DFT results

SevenNet-l3i5+D3(BJ) (machine-learned potential) run on MgSeO4 (I-4), -1.5% biaxial strain in the (001) plane finished: V/N = 18.0 Å^3/atom
PET-MAD-S 1.6 (machine-learned potential) run on Zn3Al3Sb2AsSe3 (Cm) finished: V/N = 25.1 Å^3/atom
PBEsol run on In3GaAlSb5 (Imm2) finished: V/N = 32.2 Å^3/atom
SevenNet-0 (machine-learned potential) run on In5NP4 (R3m), -3% uniaxial strain along [0001] finished: V/N = 23.7 Å^3/atom
MACE-MPA-0 (machine-learned potential) run on GeSiC (P3m1), uniaxial strain ∥ [0001]: -1% finished: V/N = 14.0 Å^3/atom
vdW-DF-cx run on Au3Ag (Pmm2), at 3 GPa finished: V/N = 16.7 Å^3/atom
r2SCAN run on In3GaAl2P2As4 (P1) finished: V/N = 24.6 Å^3/atom
LDA run on Ta3Ru (P4/mmm) finished: V/N = 16.1 Å^3/atom
HSE06 run on InTeS (Cmcm), at 1.5 GPa finished: V/N = 25.7 Å^3/atom
PBEsol run on ScTiMn4 (F-43m), -2% biaxial strain in the (111) plane finished: V/N = 12.6 Å^3/atom
PET-OMAD-S (machine-learned potential) run on Cu2SnSiAs4 (I-42m) finished: V/N = 21.7 Å^3/atom
PBEsol run on Ba3GeN (Pm-3m) finished: V/N = 31.0 Å^3/atom
r2SCAN run on SrTa2O6 (C2/m) finished: V/N = 14.7 Å^3/atom; vs measured: SrTa2O6 (Pnma): volume 13.12 Å³/atom (diffraction)
LDA run on Ge3Sn6C (R3m) finished: V/N = 25.9 Å^3/atom
LDA run on Sn7S2SeTe4 (R3m) finished: V/N = 27.5 Å^3/atom
HSE06 run on La5YIn2N2 (I4/mmm) finished: V/N = 26.3 Å^3/atom